calcite-type ScBO3 [R-3c] (+1% biaxial strain in the (11-20) plane) was studied in CHGNet 0.3.0 (machine-learned potential), where its atomic volume equals 10 Å³/atom. Experimentally, unstrained ScBO3 (R-3c) has a volume of 9.93 Å³/atom (diffraction).
the yttrium titanium oxide Y3TiO6 [#8] was studied in GGA-PBE, where its ρ_calc equals 4.852 g/cm^3, its mean nearest-neighbour distance equals 2.104 angstrom, its length of lattice vector a equals 12.80 angstrom, its cell length b equals 3.601 angstrom, its lattice constant c equals 6.200 angstrom and its β (conventional cell) equals 100.6 degrees.
Within DFT-LDA, Sc2Ge2Te5 [P-3m1] (remark: doubtful: it includes the strain energy of another functional's geometry) is found to have an E_form of -0.7 eV atom⁻¹.
Within GFN1-xTB (tight binding), AlB3N4 [#44] (at 0.5 GPa) (remark: doubtful: it relaxed to a cell whose proportions differ from the given one's by over 8%) is found to have an atomic volume of 11 Å³/atom.
Hf2Zr2S3Se5 [P3m1] (+2% biaxial strain in the (0001) plane) was studied in MACE-MPA-0+D3(BJ) (machine-learned potential), where its energy difference ΔE with respect to the unstrained lattice equals 7.849 meV atom⁻¹ and its mean biaxial stress (tension positive) equals 2.594 GPa.
Within r2SCAN meta-GGA, Cs6TiCrO7 [Pc] is found to have a net magnetization of 0.1 μ_B/atom.
Be4Se3Te [#215] was studied in r2SCAN meta-GGA, where its electron band mass equals 0.32 m₀.
Within GGA-PBEsol, the gallium aluminum phosphide Ga5AlP6 [#8] (+2.25% shear strain between [001] and [010]) (remark: doubtful: the result may have an error that comes from the set-up or the analysis) is found to have a direction-averaged hole mass m_h (harmonic mean) of 0.234 m₀.
Within r2SCAN meta-GGA, Hf2Si3C5 [P3m1] is found to have an electron band mass of 0.74 m₀.
Within r2SCAN meta-GGA, LiLa2FeO6 [R-3] (-2.4% biaxial strain in the (0001) plane) is found to have a net magnetization of 0.3 μ_B/atom.
Within r2SCAN meta-GGA, the zirconium niobium oxide ZrNb3O8 [#65] is found to have an E_form of -2.9 eV atom⁻¹.
B-Nb2O5 [C2/c] was studied in r2SCAN meta-GGA, where its calculated min. direct gap equals 3.170 eV. As measured, Nb2O5 (orthorhombic, Pbam) has a band gap of 3.5 eV.
Mo2S3Te [Imm2] (+1.6% uniaxial strain along [100]) was studied in PET-MAD-S 1.6+D3(BJ) (machine-learned potential), where its atomic volume equals 20 Å³/atom.
Within GGA-PBE, high-temperature clinoenstatite (MgO3Si) (-2% uniaxial strain along [001]) is found to have a calculated min. direct gap of 4.744 eV. Experimentally, unstrained MgO3Si (enstatite, Pbca) has a band gap of 8.8 eV (300 K, normal-incidence specular reflectance).
the hafnium zirconium iodide HfZrI8 [#3] was studied in PET-MAD-S 1.6+D3(BJ) (machine-learned potential), where its atomic volume equals 40 Å³/atom.
cubic perovskite O3SrTi (+2% uniaxial strain along [001], other dimensions held) was studied in r2SCAN meta-GGA, where its electron band mass equals 0.62 m₀. In experiments on O3SrTi (Pm-3m), the electron mass is 1.5 mₑ (a cyclotron mass, at a low temperature, by quantum oscillations, on electron-doped single crystals).